crystal  symmetry  system  method  calculated minimum vertical band gap [eV]  measured
trigonal Al4 As3 In2 P3  P3m1, no. 156  biaxially strained by +2% in the (0001) plane, cell otherwise fixed  DFT (PBEsol)  0.762  -
tetragonal MgSe (magnesium selenide)  P42/mnm, no. 136  -  HISS  4.061  MgSe (zinc blende, F-43m): band gap = 4.05 eV (300 K)
orthorhombic lanthanum lutetium oxide  -  -  r2SCAN+SOC  4.436  optical gap = 5.6 eV (at an unstated temperature, on a single crystal)
tetragonal ordered ZnSn0.5Si0.5As2  I-42m, no. 121  at 1 GPa  HISS  1.220  -